{"compound": "As1 Ba1 P1 Sr2", "space_group": "P4mm", "method": "DFT (PBE)", "cell volume per atom [Å³ per atom]": 41.8}
{"compound": "Al1 Ga1 In4 Sb6", "space_group": "Cm", "method": "DFT (PBEsol)", "cell volume per atom [Å³ per atom]": 32.7}
{"compound": "mercurous tellurite", "space_group": "Pma2", "system": "at 1.5 GPa", "method": "MACE-MPA-0+D3(BJ) (machine-learned potential)", "remark": "doubtful", "cell volume per atom [Å³ per atom]": 17.6, "experiment": "Hg2TeO3 (Pma2) at ambient pressure: volume = 19.69 Å³/atom (diffraction)"}
{"compound": "Nb4AlC3", "space_group": "P63/mmc", "system": "at 8 GPa", "method": "revTPSS", "cell volume per atom [Å³ per atom]": 12.4}
{"compound": "WS2", "space_group": "P63/mmc", "system": "-1.2% uniaxial strain along [11-20]", "method": "MACE-MPA-0+D3(BJ) (machine-learned potential)", "cell volume per atom [Å³ per atom]": 17.8, "experiment": "unstrained WS2 (P63/mmc): volume = 17.68 Å³/atom (diffraction)"}
{"compound": "F2 H1 In1", "space_group": "P4/mmm", "method": "PBEsol+D3(BJ)", "cell volume per atom [Å³ per atom]": 16.1}
{"compound": "Mg4 Pb1 Se1 Te4", "space_group": "R3m", "method": "MACE-MPA-0 (machine-learned potential)", "cell volume per atom [Å³ per atom]": 35.3}
{"compound": "Hf1 Mn2", "space_group": "P6₃/mmc", "method": "DFT (PBEsol)", "cell volume per atom [Å³ per atom]": 13.5, "experiment": "volume = 14.79 Å³/atom (diffraction)"}
{"compound": "Y3In2BN6", "space_group": "P4mm", "method": "PET-OMAD-S (machine-learned potential)", "cell volume per atom [Å³ per atom]": 13.0}
{"compound": "Hf1 N3 Ti1 Zr1", "space_group": "P3m1", "method": "PET-MAD-S 1.6 (machine-learned potential)", "cell volume per atom [Å³ per atom]": 11.1}
{"compound": "B1 lithium fluoride", "method": "SCAN", "cell volume per atom [Å³ per atom]": 8.1, "experiment": "volume = 8.17 Å³/atom (diffraction)"}
{"compound": "Cd4S3Se", "space_group": "P3m1", "method": "PET-OMAD-S+D3(BJ) (machine-learned potential)", "cell volume per atom [Å³ per atom]": 24.8}
{"compound": "Ga1 In1 N1 Sb1", "space_group": "R3m", "method": "DFT (PBEsol)", "cell volume per atom [Å³ per atom]": 21.4}
{"compound": "Mg7 O8 Zn1", "space_group": "P2/m", "system": "at 1.5 GPa", "method": "SevenNet-0 (machine-learned potential)", "cell volume per atom [Å³ per atom]": 9.6}
{"compound": "Hf3 N6 Ti2 Zr1", "space_group": "P-1", "system": "-0.8% biaxial strain in the (001) plane", "method": "DFT (PBEsol)", "remark": "doubtful: it relaxed to a cell whose proportions differ from the given one's by over 8%", "cell volume per atom [Å³ per atom]": 10.7}
{"compound": "titanium orthosilicate", "space_group": "C2", "method": "DFT (PBE)", "cell volume per atom [Å³ per atom]": 19.1}
{"compound": "CdZnO2", "space_group": "Cm", "method": "MACE-MPA-0 (machine-learned potential)", "cell volume per atom [Å³ per atom]": 14.6}
{"compound": "rock salt calcium monosulfide", "method": "PET-OMAD-S (machine-learned potential)", "cell volume per atom [Å³ per atom]": 22.3, "experiment": "volume = 23.03 Å³/atom (diffraction)"}
{"compound": "Co1 F4 Mn1", "space_group": "Cmmm", "method": "MACE-MPA-0 (machine-learned potential)", "cell volume per atom [Å³ per atom]": 13.3}
{"compound": "HgIn", "space_group": "R-3m", "system": "+2.4% biaxial strain in the (0001) plane", "method": "PET-OMAD-S (machine-learned potential)", "cell volume per atom [Å³ per atom]": 25.0, "experiment": "unstrained HgIn (R-3m): volume = 24.12 Å³/atom (diffraction)"}
{"compound": "Fe3 Ge1 Sm2", "space_group": "P6₃/mmc", "method": "DFT (PBE)", "cell volume per atom [Å³ per atom]": 17.3}
{"compound": "Au1 Mg1 Ni1 Y2", "space_group": "Cmmm", "method": "DFT (PBEsol)", "cell volume per atom [Å³ per atom]": 21.2}
{"compound": "Al1 As3 Ga2", "space_group": "Cm", "method": "PET-OMAD-S (machine-learned potential)", "cell volume per atom [Å³ per atom]": 22.8}
{"compound": "luzonite-type In₃GaAs₄", "space_group": "P-43m", "method": "DFT (LDA)", "cell volume per atom [Å³ per atom]": 26.2}